DFT results

Formula; Symmetry; System; expt.; Functional; Mean atomic volume [Å³/atom]
Mg2PdSi2; I41/amd, #141; -; -; DFT-PBEsol; 16.8
SiBr2 (silicon dibromide); Cmcm, #63; -; SiBr2 (C2/c): volume = 34.42 Å³/atom (250 K, diffraction); r2SCAN+D4; 33.5
SrMg2Ge2O7; C2/c; no spin; -; DFT-r2SCAN; 13.4
LiYSb2; P4/nmm; -; -; r2SCAN+rVV10; 24.2